DFT results

Calculations on MgZn5S6 [Cm, monoclinic] (at 2 gigapascals) with PBE yield a me* of 0.19 m_e.
Calculations on ordered LiAlSi0.5Ge1.5O6 [P1, triclinic] (+0.8% [100] uniaxial strain) with rigid-ion Morse (force field) yield an atomic volume of 11 Å³/atom.
Calculations on ordered GeS0.2Se0.4Te0.4 [Cm, monoclinic] with HSE06@PBE yield a computed smallest direct gap of 0.516 eV.
Calculations on HfSiO4 [I-4m2, tetragonal] (biaxially strained by -1.5% in the (001) plane) with LDA yield an energy difference ΔE with respect to the unstrained lattice of 5.693 meV atom⁻¹ and a ⟨σ∥⟩ (tension positive) of -5.452 GPa.
Calculations on ordered Sn0.5Ge0.5Si2N4 [Pm, monoclinic] with GFN1-xTB (tight binding) yield a polycrystalline shear wave velocity of 3.972 km/s and a θD from the mean sound velocity of 582.7 K.
With PET-OMAD-S (machine-learned potential), we obtain for Mg4HfSnSi2N8 [P1, triclinic] (remark: without LO-TO splitting) a highest phonon wavenumber at q = 0 (without LO–TO splitting) of 856 cm⁻¹.
Calculations on RuCoNi [P3m1, trigonal] (same cell size and shape as RuCoRh) with PBEsol yield a nearest-neighbor distance averaged over all atoms of 2.563 angstrom and an average distance from the Ni site to its 12 nearest neighbors of 2.610 angstrom.
With PBEsol, we obtain for LiBiCr4O8 [Imm2, orthorhombic] a magnetic moment per atom of 0.0 μ_B/atom.
Calculations on BaNb2V2O11 [R-3m, rhombohedral] with PBE+U yield an atomic volume of 16 Å³/atom.
With PBE, we obtain for Hf2MoN3 [P-3m1, trigonal] (remark: doubtful: it includes the strain energy of another functional's geometry) a formation energy of -1.3 eV per atom.
Calculations on Nb2S5 [P2/m, monoclinic] with r2SCAN yield a DOS(EF) of 0.670 states/eV per atom.
With rev-vdW-DF2, we obtain for α-GeSe [Pnma] (-4.5% uniaxial strain along [001], other dimensions held) (remark: doubtful: the gap is so narrow that the bands may be inverted) a me* of 0.20 m_e.
Calculations on MnZnO3 [R32, rhombohedral] (biaxially strained by +1.5% in the (0001) plane) with PBEsol yield a magnetic moment per atom of 0.0 μ_B/atom.
With PBE+U, we obtain for EuMn6Sn4Ge2 [P6/mmm, hexagonal] an atomic volume of 17 Å³/atom.
With PBEsol, we obtain for CdZnS2 [P3m1] (on the lattice of CdZnSe2) an incompressibility of 34 GPa.
Calculations on LaGa6 [Pm-3m] with r2SCAN yield an atomic volume of 28 Å³/atom.
With r2SCAN, we obtain for HfWO5 [Pmn21] (at 16 GPa) a lattice constant a of 3.745 angstrom, a lattice parameter b of 3.814 angstrom, a lattice constant c of 12.90 angstrom, a D_calc of 7.975 g/cm^3, a nearest-neighbor distance averaged over all atoms of 1.863 angstrom and a minimum first-shell distance around W of 1.755 angstrom.
With PBE, we obtain for GeSn5O6 [Cm] a hole effective mass mh* harmonically averaged over directions of 1.522 m_e.
Calculations on zinc-blende SiGe [F-43m] (+1.5% biaxial strain in the (001) plane) with PBE yield a hole effective mass mh* harmonically averaged over directions of 0.112 m_e, an energy difference ΔE with respect to the unstrained lattice of 4.324 meV atom⁻¹ and a ⟨σ∥⟩ (tension positive) of 2.047 GPa.
With rSCAN, we obtain for GaTaC2 [P6_3mc, hexagonal] a me* of 0.40 m_e.
With PBEsol, we obtain for TiGeO4 [Cmmm, orthorhombic] (same cell size and shape as SiGeO4) a low-frequency dielectric constant of 27.
Calculations on Sr2CuWO6 [Fm-3m, cubic] with WC (remark: doubtful: the run may have ended in a false, metastable or unconverged electronic or spin state) yield a DOS within ~0.2 eV of EF of 0.375 states/eV per atom and a max. atomic spin moment ms of 0.000 Bohr magnetons. When Sr2CuWO6 (I4/m) is measured, the ordered moment is 0.57 μB (for Cu, 3 K, high-flux neutron powder diffraction).
With PBE, we obtain for NbMoAl6 [P-6m2, hexagonal] an atomic volume of 16 Å³/atom.
With PBEsol, we obtain for HgZn3S2Se2 [Amm2] (+2% biaxial strain in the (010) plane) a longest Se bond length in the first coordination shell of 2.611 angstrom and a lattice strain Δd/d0 of the (010) planes of -1.597 %.